1. Ag2CuTaTe4 [P-42m, tetragonal]: r²SCAN B_0 24 GPa
2. AlCd2CuSe4 [I-4, tetragonal]: r²SCAN B_0 60 GPa
3. Sc2V3O8 [C2/m]: r²SCAN B_0 189 GPa
4. P2S6Th [P42/m, tetragonal]: r²SCAN+rVV10 B_0 24 GPa
5. YZnPO [R-3m]: r²SCAN+rVV10 B_0 112 GPa
6. CHf2Sn MAX phase [P63/mmc, hexagonal]: r²SCAN B_0 147 GPa; vs experimental value: bulk modulus 169 GPa (211 MAX phase, hexagonal, powder, 300 K, high-pressure energy-dispersive XRD in DAC)
7. MgNiMn3O8 [Pmn21]: r²SCAN+U B_0 165 GPa
8. L11 NiCu [R-3m]: PBEsol B_0 203 GPa
9. Cd2CuGaS4 [Cm, monoclinic]: r²SCAN B_0 43 GPa
10. BPt3Th [P4mm, tetragonal]: r²SCAN B_0 202 GPa
11. CsAgCl4 [C2/c]: r²SCAN+rVV10 B_0 14 GPa
12. δ-GaSe [P63mc, hexagonal]: r²SCAN+D4 B_0 31 GPa; vs experimental value: GaSe (P-6m2): bulk modulus 35.5 GPa (synchrotron X-ray diffraction in a diamond anvil cell)
13. Al3Pd2Sc [P6/mmm, hexagonal]: r²SCAN B_0 128 GPa
14. FeV3 [Pm-3n, cubic]: PBEsol B_0 235 GPa
15. trigonal Te: r²SCAN+rVV10 B_0 25 GPa; vs experimental value: bulk modulus 19 GPa
16. Fe5Pt [Cmmm, orthorhombic]: r²SCAN B_0 196 GPa
17. Ni3Si2Y [C2/m, monoclinic]: r²SCAN B_0 155 GPa
18. BBaS3 [P1, triclinic]: r²SCAN B_0 27 GPa
19. Ga2Ge2O7 [C2/c, monoclinic]: r²SCAN+rVV10 B_0 105 GPa
20. double perovskite Ba2MoNiO6: r²SCAN+U B_0 144 GPa
21. BiPtSe [P213, cubic]: r²SCAN+rVV10 B_0 106 GPa
22. C2In2Nb3Zr [P3m1, trigonal]: r²SCAN B_0 160 GPa
23. N3TiY2 [Immm, orthorhombic]: r²SCAN B_0 195 GPa
24. B4Os5Sc2 [Pbam, orthorhombic]: r²SCAN B_0 295 GPa
25. Ca2CuLiN2 [P42/mnm, tetragonal]: r²SCAN B_0 82 GPa
26. LiYB [Cmcm]: r²SCAN B_0 33 GPa
27. MnGa2O4 [Fd-3m]: r²SCAN+U B_0 185 GPa
28. Os3Te8 [R-3, rhombohedral]: r²SCAN+rVV10 B_0 81 GPa
29. Ca2P3Pd6 [P-62m, hexagonal]: r²SCAN B_0 121 GPa
30. LaSiTe3 [P21/c, monoclinic]: r²SCAN B_0 36 GPa
31. Rh3CuZn4 [I4/mmm]: r²SCAN B_0 179 GPa
32. In4LaNi [Cmcm, orthorhombic]: r²SCAN B_0 71 GPa